{"formula": "ScCdInO4 (11-20) surface", "sg": "R3m", "case": "8.7 Å thick film", "xc": "DFT-LDA", "conduction band minimum below the vacuum level [eV]": 4.55}
{"formula": "NaLiTaNbO6", "sg": "R3", "xc": "MACE-MPA-0 (machine-learned potential)", "compression modulus [GPa]": 98}
{"formula": "rock-salt YN", "xc": "GGA-PBEsol", "atomic volume [Å³ per atom]": 14.3, "experiment": "volume 14.50 Å³/atom (diffraction)"}
{"formula": "Fe", "case": "(110)-cut slab, ~14 Å thick", "xc": "GGA-PBEsol", "a [angstrom]": 2.800, "cell length b [angstrom]": 3.959, "mean nearest-neighbour (NN) spacing [angstrom]": 2.420, "separation of the outermost nuclei along the surface normal [angstrom]": 11.87}
{"formula": "zinc-blende GaN (110) surface", "case": "9.5 Å thick film", "xc": "PBE0@PBE", "IP [eV]": 7.04, "experiment": "GaN (P63mc): ionisation energy 7.5 eV (p-type; sum of electron affinity and band gap)"}
{"formula": "C", "sg": "Fd-3m", "case": "N substituting for C, 1 in 54", "xc": "GGA-PBEsol", "remark": "doubtful: it includes the strain energy of another functional's geometry", "energy of substitution [eV]": 4.07}
{"formula": "Cu2Sb-type MnAlGe (100) surface", "sg": "P4/nmm", "case": "9.6 Å thick film", "xc": "GGA-PBEsol", "electron work function [eV]": 4.61}
{"formula": "Mg2Pd3O8", "sg": "P6_3mc", "case": "neutral magnesium-site vacancy (6-fold site), 26-atom simulation cell", "xc": "GGA-PBEsol", "average nearest-neighbor outward relaxation at the defect site [angstrom]": 0.059, "maximum host-atom displacement [angstrom]": 1.155}
{"formula": "TiCoNi2Al2", "sg": "Amm2", "case": "(010) surface, 6.1 Å film", "xc": "GGA-PBEsol", "remark": "doubtful: the cell's symmetry or starting geometry may have kept it from a lower structure", "γ_surf [J/m2]": 2.03}
{"formula": "Au2O3 (010) surface", "sg": "Fdd2", "case": "9.6 Å thick film", "xc": "GGA-PBE", "remark": "doubtful: it includes the strain energy of another functional's geometry", "γ_surf [J/m2]": 1.32}
{"formula": "Pd3Ni4", "sg": "R-3m", "case": "substitutional lithium on the palladium site (next to 3 Ni and 9 Pd), dopant: Li, 16.7%", "xc": "GGA-PBE", "a [angstrom]": 2.643, "lattice constant c [angstrom]": 44.50, "⟨d⟩ from the doped site to its 12 NNs [angstrom]": 2.635, "ΔV_atom/V_atom [%]": -1.538}
{"formula": "TaWN2", "sg": "Pmm2", "case": "neutral hydrogen interstitial, 24-atom simulation cell", "xc": "GGA-PBEsol", "mean density of states in a window of roughly ±0.4 eV centred on E_F [states/eV per atom]": 0.390}
{"formula": "Mg2PtSi", "sg": "P6_3/mmc", "case": "neutral magnesium-site vacancy, 32-atom supercell, referenced to the pure elements", "xc": "SCAN", "remark": "doubtful: it includes the strain energy of another functional's geometry", "formation energy [eV]": -0.30}
{"formula": "CoWP (010) surface", "sg": "Pnma", "case": "5.6 Å thick film", "xc": "GGA-PBE", "mean nearest-neighbour (NN) spacing [angstrom]": 2.283, "film thickness t from the outermost nuclear positions [angstrom]": 4.218, "minimum nearest-neighbour distance [angstrom]": 2.203}
{"formula": "CoPt", "case": "(001)-cut slab, ≈9-Å-thick layer, film plane {311} in the underlying cubic frame, outermost Pt exchanged for Pd", "xc": "DFT-LDA", "net magnetization [μB per atom]": 1.10}
{"formula": "Cd3S2Te", "sg": "C2/m", "xc": "optB88-vdW", "mean density of states in a window of roughly ±0.4 eV centred on E_F [states/eV per atom]": 0.150}